DFT results

Q: What does GFN1-xTB (tight binding) give for ordered Sn0.2Si0.3Ge0.5 (Imm2)?
A: The mean atomic volume is 24.8 Å³ per atom.

Q: What does PBE give for CsMn2P2 (I4/mmm) (-2.25% biaxial strain in the (110) plane)?
A: The mean atomic volume is 20.7 Å³ per atom.
In the lab, unstrained CsMn2P2 (I4/mmm) shows a volume of 23.87 Å³/atom (diffraction).

Task: estimate the PBE result for Li2VNbO6 (Amm2).
Answer: mean atomic volume 13.4 Å³ per atom

Q: What does PBEsol give for Ta3NbSe10 (Pm)?
A: The mean atomic volume is 27.5 Å³ per atom.

Task: estimate the vdW-DF result for CdI2-type FeI2.
Answer: mean atomic volume 34.6 Å³ per atom

Q: What does PET-OMat-S (machine-learned potential) give for MoGeSi (Cmcm)?
A: The mean atomic volume is 14.4 Å³ per atom.

Task: estimate the MACE-MPA-0 (machine-learned potential) result for Al4P3N (Amm2).
Answer: mean atomic volume 17.8 Å³ per atom

Q: What does SevenNet-l3i5 (machine-learned potential) give for ZrTi3Si8 (Amm2)?
A: The mean atomic volume is 15.0 Å³ per atom.